Ni2Te (space group Cmcm) / r2SCAN+rVV10 / heat of formation: -0.1 eV atom⁻¹
SnSi2 (space group #139) / r2SCAN / heat of formation: 0.6 eV atom⁻¹
Pb3C (space group #67) / HSE06 / heat of formation: 1.0 eV atom⁻¹
MgHg5SeTe5 (space group #156) / HSE06 (remark: doubtful: it includes the strain energy of another functional's geometry) / heat of formation: -0.4 eV atom⁻¹
Ta4W2Mo3 (space group #164) / PBEsol / heat of formation: -0.1 eV atom⁻¹
ordered In0.6Al0.4P0.4Sb0.6 (space group #160) / PBEsol / heat of formation: -0.1 eV atom⁻¹
EuGe2-type BaSi2 / r2SCAN / heat of formation: -0.4 eV atom⁻¹; vs measured: BaSi2 (Pnma): formation enthalpy -140 kJ/mol (powder, Knudsen effusion vapour pressures)
CdSnSSe (space group Pmm2) / r2SCAN+rVV10 / heat of formation: -0.5 eV atom⁻¹
TiTa2C (space group #65) / HSE06 (remark: doubtful: it includes the strain energy of another functional's geometry) / heat of formation: -0.4 eV atom⁻¹
Pt2Ga (space group P63/mmc) / HSE06 / heat of formation: -0.7 eV atom⁻¹
Co8Ag (space group #139) / mBEEF (remark: doubtful: it includes the strain energy of another functional's geometry) / heat of formation: 0.1 eV atom⁻¹
ordered CsMg0.5Cd0.5P (space group #115) / PET-OMat-S (machine-learned potential) / heat of formation: -0.5 eV atom⁻¹
RaSiCl6 (space group R-3) / PET-MAD-S 1.6 (machine-learned potential) / heat of formation: -1.8 eV atom⁻¹
La4Au3Ag (space group #25) / LDA (remark: doubtful: it includes the strain energy of another functional's geometry) / heat of formation: -0.6 eV atom⁻¹
MoAu3 (space group #139) / AM05 (remark: doubtful: it includes the strain energy of another functional's geometry) / heat of formation: 0.4 eV atom⁻¹
V2Mn3CoSn2 (space group #160) / r2SCAN / heat of formation: 0.1 eV atom⁻¹
TiNi2 (space group #227) / MACE-MPA-0 (machine-learned potential) / heat of formation: -0.3 eV atom⁻¹
Y2Pt3PdZn2 (space group #156) / rev-vdW-DF2 (remark: doubtful: it includes the strain energy of another functional's geometry) / heat of formation: -0.9 eV atom⁻¹
RuMn3Ag2 (space group Pm) / PET-OMat-S (machine-learned potential) (remark: doubtful) / heat of formation: 0.4 eV atom⁻¹
IrRh7 (space group Fm-3m) / PBEsol / heat of formation: 0.0 eV atom⁻¹
CsRbCdFeH6 (space group #156) / PET-OMat-S (machine-learned potential) / heat of formation: -0.1 eV atom⁻¹
ZrNb2Mn (space group #123) / vdW-DF2 / heat of formation: 0.0 eV atom⁻¹
Ag2PdAu9 (space group #12) / PBEsol / heat of formation: -0.1 eV atom⁻¹
URhGa5 (space group #123) / LDA / heat of formation: -0.4 eV atom⁻¹